First-principles data

| Formula | Space group | Case | Functional | Calculated direct band gap [eV] | measured |
|---|---|---|---|---|---|
| cubic BaZrO3 | Pm-3m | +1% uniaxial strain along [111] | HSE06@PBE | 5.232 | unstrained BaZrO3 (cubic perovskite, Pm-3m): smallest direct gap 4.89 eV (UV-visible transmittance) |
| Si<sub>2</sub>GeN<sub>4</sub> | P2<sub>1</sub>/m, monoclinic | - | HSE03 | 5.137 | - |
| HfSnS4 | Pmn21 | at 20 GPa | revTPSS | 0.456 | - |
| PbTiO<sub>3</sub> (lead titanium oxide) | P4mm, tetragonal | +3.6% biaxial strain in the (100) plane | GW (G0W0@PBE) | 3.733 | - |
| NaLiTa2O6 | R3 | +1.5% uniaxial strain along [0001] | MS2 | 3.518 | - |
| HfGe<sub>2</sub>N<sub>4</sub> | R3m, rhombohedral | - | HSE06@PBE | 2.147 | - |
| GaAlSb<sub>2</sub> | R3m, rhombohedral | - | GW (G0W0@PBE) | 0.943 | - |
| cubic zirconium oxide | - | at 3 GPa | GW (G0W0@PBE) | 5.088 | ZrO2 (monoclinic, P21/c) at ambient pressure: smallest direct gap 5.3 eV (electron energy loss spectroscopy) |
| HfSnO<sub>4</sub> | P-3m1, trigonal | +2% biaxial strain in the (0001) plane | GW (G0W0@PBE) | 3.375 | - |
| MgZnO<sub>2</sub> | R3m, rhombohedral | - | LDA | 1.458 | MgZnO2 (alloy, P63mc): band gap 4.5 eV (film) |
| YSc<sub>2</sub>AlN<sub>4</sub> | P2/m, monoclinic | - | HSE06 | 1.304 | - |
| Sr2OCl2 | Cmmm | - | LDA (VWN) | 3.626 | - |